Computed values

Crystal & Symmetry & Case & expt. & Theory & Cell volume per atom [Å3/atom] \\
\hline
full-Heusler Li2NaSb & #225 & - & - & DFT (LDA) & 18.4 \\
K2TaNbO6 & P4/mmm & - & - & DFT-PBE & 13.1 \\
KRbTe3 & #36 & - & - & DFT (r2SCAN) & 40.3 \\
N2SiZn & #156 & - & - & DFT (LDA) & 10.2 \\
w-BN & - & -1% equibiaxial strain in (11-20) & unstrained BN (F-43m): volume 5.91 Å³/atom (diffraction) & non-SCC DFTB (tight binding) & 6.3 \\
BC2ErFe3 & #194 & - & - & DFT-PBE & 11.0 \\
Co2Si2TaTi & #31 & - & - & MACE-MPA-0 (machine-learned potential) & 13.2 \\
Al2As2BSb & #44 & - & - & MACE-MPA-0+D3(BJ) (machine-learned potential) & 21.0 \\
Cu3O4V & #121 & +1% uniaxial deformation along [100] & - & DFT-PBE & 11.9 \\
BC8 Si & - & - & volume 18.26 Å³/atom (diffraction) & DFT-PBE & 18.4 \\
Co2NiPd & #11 & +1% equibiaxial strain in (100) & - & PET-OMat-S (machine-learned potential) & 12.2 \\
AsCNaTi2 & #99 & -2.4% uniaxial deformation along [100] & - & RPBE & 20.3 \\